{"formula": "cubic Ca3AgO4", "sg": "Pm-3m", "xc": "r2SCAN meta-GGA", "cell volume per atom [Å³ per atom]": 13}
{"formula": "tetragonal Fe3Ge", "sg": "I4/mmm", "xc": "r2SCAN+rVV10", "cell volume per atom [Å³ per atom]": 12, "experiment": "Fe3Ge (P63/mmc): volume = 12.21 Å³/atom (diffraction)"}
{"formula": "orthorhombic ZrTiMn2Ge2", "sg": "Amm2", "xc": "r2SCAN meta-GGA", "highest magnetic moment on any atom [μ_B]": 3.45, "magnetisation μ0M [T]": 0.65, "abs((N_↑ − N_↓)/(N_↑ + N_↓)) at EF [%]": 4, "energy advantage of parallel spin alignment over the best alternative arrangement [meV per magnetic atom]": 111}
{"formula": "tetragonal BaMn2Sb2", "sg": "I4/mmm", "xc": "r2SCAN meta-GGA", "D_calc [g/cm^3]": 5.79, "energy relative to competing phases [meV per atom]": -98, "cohesive energy Ec [eV/atom]": 3.47}
{"formula": "orthorhombic NbW2CoB3", "sg": "Cmcm", "case": "(113) surface", "xc": "r2SCAN meta-GGA", "surface energy [J/m2]": 3.3}
{"formula": "monoclinic Hf4CoPd11", "sg": "C2/m", "xc": "r2SCAN meta-GGA", "formation energy [eV/atom]": -0.8}
{"formula": "tetragonal NbVO5", "sg": "P4/n", "xc": "r2SCAN meta-GGA", "formation energy [eV/atom]": -2.7}
{"formula": "monoclinic LaGaO2", "sg": "P21", "xc": "r2SCAN meta-GGA", "formation energy [eV/atom]": -2.7}
{"formula": "Co7Pt", "sg": "Fm-3m", "xc": "r2SCAN meta-GGA", "cell volume per atom [Å³ per atom]": 12}
{"formula": "cubic Nb3Pd", "sg": "Pm-3n", "xc": "isotropic Eliashberg theory in PBEsol", "isotropic Eliashberg Tc [K]": 20.9}
{"formula": "LiNiO2", "sg": "I41/amd", "xc": "r2SCAN+U", "bulk modulus B [GPa]": 141}
{"formula": "chalcopyrite lithium indium telluride", "sg": "I-42d", "case": "(102) surface", "xc": "r2SCAN meta-GGA", "surface energy [J/m2]": 0.4}
{"formula": "triclinic Hg3AuSi2OF13", "sg": "P1", "case": "(-111) surface", "xc": "r2SCAN meta-GGA", "surface energy [J/m2]": 0.2}
{"formula": "rhombohedral CoNi4Be5", "sg": "R-3m", "xc": "r2SCAN meta-GGA", "magnetization M [μ_B/atom]": 0.0}
{"formula": "orthorhombic Zr5N6", "sg": "Cmcm", "case": "(130) surface", "xc": "r2SCAN meta-GGA", "work function [eV]": 2.4}
{"formula": "Cu2PF", "sg": "P-1", "xc": "r2SCAN+rVV10", "cell volume per atom [Å³ per atom]": 13}